DFT results

r2SCAN meta-GGA run on wurtzite-derived Zn2PN3 finished: atomic volume = 10 Å³ per atom
HSE06 hybrid DFT run on CuAu-ordered GaAlN2 finished: atomic volume = 11 Å³ per atom
r²SCANh run on Cu16Zn7SnSi8Te16S16 (space group P2) finished: atomic volume = 22 Å³ per atom
r2SCAN meta-GGA run on Sn3Ge3N8 (space group No. 166) finished: atomic volume = 12 Å³ per atom
r2SCAN meta-GGA run on HgCd2ZnO4 (space group No. 31) finished: atomic volume = 15 Å³ per atom
r2SCAN meta-GGA run on PdPt3As5P3 (space group R3) finished: atomic volume = 17 Å³ per atom
HSEsol run on TlBa6Bi5Cl30 (space group No. 2) finished: atomic volume = 32 Å³ per atom
r2SCAN meta-GGA run on SrLaIrH6Te (space group No. 10) finished: atomic volume = 15 Å³ per atom
r2SCAN meta-GGA run on Y2O2Te (space group No. 164) finished: atomic volume = 19 Å³ per atom
r2SCAN meta-GGA run on Cs3BSe3 (space group No. 167) finished: atomic volume = 42 Å³ per atom
r2SCAN meta-GGA run on Zr3Ni12In (space group No. 115) finished: atomic volume = 13 Å³ per atom
r²SCAN+rVV10 run on Li2BaSrGa2N4 (space group No. 14) finished: atomic volume = 14 Å³ per atom
r2SCAN meta-GGA run on Cd(OH)2 (space group No. 8) finished: atomic volume = 10 Å³ per atom [experiment: volume 9.85 Å³/atom (diffraction)]
r²SCAN+rVV10 run on LaGa3Te6 (space group I4/mcm) finished: atomic volume = 33 Å³ per atom
HSE06+D3 run on TlIn3O3(OH)5F (space group No. 31) finished: atomic volume = 10 Å³ per atom
r2SCAN meta-GGA run on Cs3Al11O18 (space group No. 164) finished: atomic volume = 12 Å³ per atom
r2SCAN meta-GGA run on Ca6Lu2O9 (space group No. 164) finished: atomic volume = 14 Å³ per atom
r2SCAN meta-GGA run on Y2ScHf2Ge4 (space group No. 14) finished: atomic volume = 21 Å³ per atom
r²SCAN+D4 run on NbVO2(AsO4)2 (space group No. 85) finished: atomic volume = 12 Å³ per atom
r²SCAN+rVV10 run on Ba3Sr2Sn4O13 (space group No. 63) finished: atomic volume = 14 Å³ per atom
r²SCAN+U run on AgWO4 (space group P-1) finished: atomic volume = 13 Å³ per atom
r2SCAN meta-GGA run on ThPt3 (space group No. 194) finished: atomic volume = 19 Å³ per atom
r²SCAN+D3 run on Hf17Te18 (space group P4mm) finished: atomic volume = 26 Å³ per atom
r²SCAN+D4 run on LuTe3 (space group No. 2) finished: atomic volume = 34 Å³ per atom
HSE06+D3 run on PdSeO3 (space group No. 11) finished: atomic volume = 15 Å³ per atom [experiment: volume 15.14 Å³/atom (193 K, diffraction)]
r²SCAN+rVV10 run on Cs11InNb4Te4S12 (space group No. 1) finished: atomic volume = 38 Å³ per atom
r2SCAN meta-GGA run on Ag2CdGeSeS3 (space group No. 7) finished: atomic volume = 24 Å³ per atom
r2SCAN meta-GGA run on SnTa4Nb4O21 (space group No. 13) finished: atomic volume = 12 Å³ per atom
r2SCAN meta-GGA run on GaTa3Se6 (space group P6322) finished: atomic volume = 24 Å³ per atom
DFT (PBEsol) run on LuTiSi (space group No. 139) finished: atomic volume = 19 Å³ per atom
r²SCAN+U run on NiSn2F6 (space group No. 205) finished: atomic volume = 17 Å³ per atom
r2SCAN meta-GGA run on HgZn2Si3As6 (space group Pna21) finished: atomic volume = 22 Å³ per atom